First-principles data

| compound | space group | case | functional | result | measured |
|---|---|---|---|---|---|
| cubic perovskite PbSnO₃ | Pm3̄m, #221 | - | PBE | computed direct band gap 1.403 eV | PbSnO3 (Fd-3m): band gap = 2.8 eV (powder, UV-vis diffuse reflectance) |
| MgZn₂O₃ | Cm, #8 | - | PBE | formation energy per atom -1.9 eV atom⁻¹ | - |
| CoNi₃Si₂ | Pmc2₁, #26 | +3% shear strain between [100] and [010] | LDA | density of states within about 0.4 eV of the Fermi energy 0.493 states/eV per atom; strain-induced change in total energy 2.759 meV per atom; shear component of the stress tensor 2.869 GPa | - |
| La₂AlNiO₆ | P4/mmm, #123 | -0.5% biaxial strain in the (001) plane | SevenNet-0 (machine-learned potential) | volume 11 Å³/atom | - |